DFT results

| formula | space group | system | theory | remark | result | measured |
|---|---|---|---|---|---|---|
| L10 AuPd | P4/mmm, #123 | - | EAM (force field) | - | shear modulus (Hill average) 37.72 GPa; Young's modulus (Hill average) 105.7 GPa; elastic constant C11 240.9 GPa; elastic constant C12 130.7 GPa; elastic constant C13 163.4 GPa; elastic constant C33 200.1 GPa | - |
| rhombohedral ordered Sn0.4Si0.6 | R3m, #160 | - | MS2 | doubtful: it includes the strain energy of another functional's geometry | energy of formation 0.21 eV per atom | - |
| TaNb5As6 | P-6m2 | - | PET-OMAD-S (machine-learned potential) | - | volume 17.1 Å³ per atom | - |
| triclinic CrBr2 (chromium(II) bromide) | P-1, #2 | -1% (001) biaxial strain | PBE+D3(BJ) | - | lattice constant a 3.532 Å; lattice constant b 3.850 Å; lattice constant c 6.242 Å; density 4.630 g/cm³; mean distance to the nearest neighbour 2.512 Å; shortest distance from Cr to its first shell of neighbours 2.512 Å | unstrained CrBr2 (monoclinic, C2/m): density = 4.236 g/cm³ (298 K) |
| ZrRuP | Pnma | -0.5% uniaxial strain along [001] | PBE | - | density of states within about 0.4 eV of the Fermi level 0.546 states/eV per atom | - |
| monoclinic ordered Al0.5Ga0.5P0.5Sb0.5 | Pm, #6 | - | MACE-MPA-0 (machine-learned potential) | without LO-TO splitting | top optical phonon 401 cm⁻¹ | - |
| tetragonal CsP2V2 | I4/mmm, #139 | - | PBE | without LO-TO splitting | top optical phonon 372 cm⁻¹ | - |
| ordered W0.5Mo0.5S2 | - | ultrathin sheet, uniaxial Δa/a0 = +3.2% at fixed transverse dimensions, with a the shortest lattice vector | Stillinger-Weber (force field) | - | lowest optical phonon at the zone centre (negative if imaginary) 141.2 cm⁻¹ | - |
| hexagonal Cu2MgO4V | P-6m2, #187 | -1.5% (0001) biaxial strain | PET-OMAD-S (machine-learned potential) | - | energy relative to the unstrained cell 3.904 meV/atom; mean in-plane stress, positive in tension -4.040 GPa | - |
| rhombohedral yttrium oxyfluoride | - | - | HSE06@PBE | - | calculated band gap 6.85 eV | band gap = 7.2 eV (powder) |
| BaVO2S | Pmm2 | +2.25% uniaxial strain along [010] | r2SCAN | - | calculated band gap 0.00 eV | - |
| ScPb2NbO6 | Pmm2 | - | PBEsol | - | longest distance from O to its first shell of neighbours 2.239 Å | - |
| orthorhombic lanthanum titanium trioxide | - | - | PBEsol | - | density of states within about 0.4 eV of the Fermi level 0.407 states/eV per atom | - |
| trigonal CoNiPt | P3m1, #156 | - | PBEsol | not the ground state; doubtful | net moment 0.00 μB per atom | - |
| monoclinic FeO4SrV | Cm, #8 | - | PBE+U | - | volume 15.1 Å³ per atom | - |
| rhombohedral ordered ScIn0.5Ga0.5Se3 | R3, #146 | +2% (0001) biaxial strain | SevenNet-0 (machine-learned potential) | - | energy relative to the unstrained cell 5.410 meV/atom; mean in-plane stress, positive in tension 1.720 GPa | - |
| trigonal ordered In0.25Sc0.5Al0.25N | P3m1, #156 | - | PET-OMAD-S (machine-learned potential) | - | volume 13.5 Å³ per atom | - |
| Fe2AsBr | P3m1 | at 4 GPa | r2SCAN | - | net moment 0.07 μB per atom | - |
| fcc iron | Fm-3m, #225 | - | r2SCAN | not the ground state | density of states within about 0.2 eV of the Fermi level 0.812 states/eV per atom; mean Fermi velocity 4.338 10⁵ m/s; spin polarisation near the Fermi level -68.42 %; largest spin moment on one atom 2.847 μB | ordered moment = 0.7 μB (γ (fcc), for Fe, approximate, metastable γ-Fe at low temperature) |
| tetragonal NaO6ScTi2 | I-42m, #121 | - | PBE | - | lattice constant a 5.292 Å; lattice constant c 7.775 Å; density 3.961 g/cm³; mean distance to the nearest neighbour 2.034 Å | - |
| Zr3Ge3N8 | P-6 | - | r2SCAN | - | calculated band gap 1.92 eV | - |
| monoclinic Al5InN6 | C2/m, #12 | - | LDA | doubtful: it includes the strain energy of another functional's geometry | energy of formation -1.28 eV per atom | - |
| trigonal CGeSi2 | P3m1, #156 | uniaxially strained by +1.6% along [11-20] | PBEsol | - | density of states within about 0.2 eV of the Fermi level 0.186 states/eV per atom; uniaxial stress, positive in tension 1.804 GPa | - |
| ZrTiH2 | Pmmm | -2% biaxial strain in the (010) plane | PET-OMAD-S (machine-learned potential) | - | energy relative to the unstrained cell 3.500 meV/atom; mean in-plane stress, positive in tension -2.683 GPa | - |